Formula & Symmetry & Case & expt. & Functional & Remark & Result \\
\hline
CeSiO4 & I41/amd & - & bulk modulus = 171 GPa (zircon, powder, 300 K, high-pressure synchrotron XRD) & r2SCAN & - & bulk elastic modulus 167 GPa \\
Cs2NaYBr6(02-21) & R-3m & - & - & r2SCAN & - & surface energy σ 0.2 J/m² \\
La2Mo3S12 & P-421m & (112) surface & - & r2SCAN & perhaps lowered by a distortion & surface energy σ 0.2 J/m² \\
CeSc8Ge2S8 & P2/m & - & - & r2SCAN & - & mass density 3.86 g/cc; atomisation energy per atom 5.49 eV/atom; density of states at the Fermi level 0.367 per eV per atom \\
GeV2MoO10 & P21 & - & - & r2SCAN+U & the magnetic order is undecided & net magnetization 0.0 μB/atom \\
Mg15ZnGe16Sb31P & P1 & - & - & HSEsol & - & mass density 4.66 g/cc; energy relative to the most stable decomposition products 97 meV atom⁻¹ \\
ordered CdTe0.125S1.875(01-12) & R3 & - & - & r2SCAN+rVV10 & - & surface energy σ 0.5 J/m² \\
AlSbO4 & I41md & start: r²SCAN & - & GW (G₀W₀@r2SCAN) & - & theoretical E_g 4.3 eV \\
Mn5FeCo6(110) & Cmmm & - & - & r2SCAN & - & work function 4.0 eV \\
Tm2V61C60H3 & C2/m & - & - & r2SCAN & - & volume 9 A^3/atom \\
ZnIn4Al2SiP8 & P2 & - & - & DD-RSH-CAM with spin-orbit coupling & - & theoretical E_g 2.0 eV \\
B2TeO6 & P21/c & - & - & HSE06 & - & theoretical E_g 5.4 eV \\
Zn7Si3O12Te & P-43n & - & - & r2SCAN & - & mass density 4.43 g/cc; energy relative to the most stable decomposition products 7 meV atom⁻¹; atomisation energy per atom 4.75 eV/atom \\
MnTi2O6(110) & P42/mnm & - & - & the study of adsorption in HSE06 (starting from r2SCAN's structures) & - & adsorption energy E_ads of H at the HSE06 level -2.75 eV \\
MnAs2O6 & P-31m & - & - & r2SCAN+U & - & shear modulus μ 76 GPa; Young's modulus 196 GPa \\
Mg6TiO8(311) & Fm-3m & - & - & r2SCAN & on (311), C next to Mg, H to O & r2SCAN final-state (FS) energy of CH4 split into neighbouring adsorbates -0.36 eV \\